DFT results

| compound | symmetry | theory | remark | result | experiment |
|---|---|---|---|---|---|
| InY2N3 | No. 139 | PBEsol | - | shear modulus (Hill average) 110.5 GPa; Young's modulus (Hill average) 272.0 GPa; elastic constant C11 318.6 GPa; elastic constant C12 76.05 GPa; elastic constant C13 102.7 GPa | - |
| antifluorite beryllium carbide | - | PET-MAD-S 1.6 (machine-learned potential) | - | shear modulus (Hill average) 221.8 GPa; Young's modulus (Hill average) 469.6 GPa; elastic constant C11 538.5 GPa; elastic constant C12 -3.21 GPa; elastic constant C44 194.0 GPa; Poisson's ratio (Hill average) 0.059 | Young's modulus 314.4 GPa (CaF2 type), Poisson's ratio 0.1 (ceramic, 298 K, hot pressed, 92% dense, 90-96% pure) |
| GaTlCo4Mn2 | No. 166 | PET-OMat-S (machine-learned potential) | - | shear modulus (Hill average) 70.02 GPa; Young's modulus (Hill average) 179.7 GPa; elastic constant C11 260.0 GPa; elastic constant C12 87.69 GPa; elastic constant C13 76.14 GPa; elastic constant C33 243.7 GPa | - |
| β-titanium | - | SevenNet-0 (machine-learned potential) | - | shear modulus (Hill average) 7.10 GPa; Young's modulus (Hill average) 20.79 GPa; elastic constant C11 97.01 GPa; elastic constant C12 91.72 GPa; elastic constant C44 13.41 GPa | shear modulus 15.3 GPa (β (bcc), 1273 K, average computed from measured single-crystal constants); Ti (hcp): Young's modulus 116 GPa (average) |
| MoWSe2Te2 | No. 187 | optB88-vdW | - | shear modulus (Hill average) 27.37 GPa; Young's modulus (Hill average) 67.85 GPa; elastic constant C11 143.0 GPa; elastic constant C12 35.61 GPa; elastic constant C13 12.34 GPa; elastic constant C33 47.39 GPa | - |
| InTe | P63/mmc | PBE+D4+SOC | - | shear modulus (Hill average) 13.25 GPa; Young's modulus (Hill average) 33.54 GPa; elastic constant C11 50.37 GPa; elastic constant C12 16.66 GPa; elastic constant C13 11.51 GPa; elastic constant C33 37.80 GPa | - |
| awaruite (FeNi3) | - | SevenNet-0 (machine-learned potential) | - | shear modulus (Hill average) 54.55 GPa; Young's modulus (Hill average) 148.2 GPa; elastic constant C11 218.6 GPa; elastic constant C12 152.2 GPa; elastic constant C44 76.12 GPa; Poisson's ratio (Hill average) 0.358 | C11 246 GPa (298 K), C12 153.8 GPa (rectangular parallelepiped resonance), C44 124 GPa (298 K) |
| SnEuN2 | No. 156 | PET-OMat-S (machine-learned potential) | - | shear modulus (Hill average) 18.74 GPa; Young's modulus (Hill average) 52.29 GPa; elastic constant C11 111.9 GPa; elastic constant C12 68.88 GPa; elastic constant C13 70.08 GPa; elastic constant C33 106.4 GPa | - |
| PbSiGe2 | No. 156 | PET-OMat-S (machine-learned potential) | - | shear modulus (Hill average) 22.18 GPa; Young's modulus (Hill average) 57.44 GPa; elastic constant C11 75.49 GPa; elastic constant C12 32.40 GPa; elastic constant C13 28.92 GPa; elastic constant C33 88.75 GPa | - |
| HfO2 | P42/nmc | PET-OMat-S+D3(BJ) (machine-learned potential) | - | shear modulus (Hill average) 71.77 GPa; Young's modulus (Hill average) 190.8 GPa; elastic constant C11 380.7 GPa; elastic constant C12 228.7 GPa; elastic constant C13 57.38 GPa; elastic constant C33 296.9 GPa | HfO2 (P21/c): shear modulus 109.2 GPa (powder, sonic resonance at room temperature); HfO2 (monoclinic, P21/c): Young's modulus 240 GPa (298 K) |
| NbTiBa2O6 | No. 123 | MACE-MPA-0 (machine-learned potential) | - | shear modulus (Hill average) 87.56 GPa; Young's modulus (Hill average) 221.7 GPa; elastic constant C11 285.7 GPa; elastic constant C12 96.83 GPa; elastic constant C13 98.71 GPa; elastic constant C33 263.2 GPa | - |
| cubic cesium tin bromide | No. 221 | PBE+SOC | - | shear modulus (Hill average) 8.51 GPa; Young's modulus (Hill average) 22.26 GPa; elastic constant C11 43.18 GPa; elastic constant C12 7.42 GPa; elastic constant C44 4.91 GPa | - |
| B4N3P | No. 187 | PBE+D3(BJ) | - | shear modulus (Hill average) 59.51 GPa; Young's modulus (Hill average) 150.1 GPa; elastic constant C11 614.2 GPa; elastic constant C12 208.8 GPa; elastic constant C13 -3.21 GPa | - |
| InGaAsBi | No. 160 | PET-OMAD-S (machine-learned potential) | - | shear modulus (Hill average) 20.36 GPa; Young's modulus (Hill average) 53.13 GPa; elastic constant C11 77.71 GPa; elastic constant C12 32.95 GPa; elastic constant C13 25.53 GPa; elastic constant C33 84.49 GPa | - |
| MnZnTiO4 | Imma | rigid-ion Morse (force field) | - | shear modulus (Hill average) 68.85 GPa; Young's modulus (Hill average) 177.8 GPa | - |
| Al3CuCo2 | No. 12 | EAM (force field) | doubtful: it relaxed to a cell whose proportions differ from the given one's by over 8% | shear modulus (Hill average) 38.10 GPa; Young's modulus (Hill average) 100.5 GPa | - |